Simulation summary

PBEsol predicts that anatase-type O2Sn [No. 141] has a volume of 13.8 Å³ per atom. As measured, O2Sn (P42/mnm) has a volume of 11.91 Å³/atom (diffraction).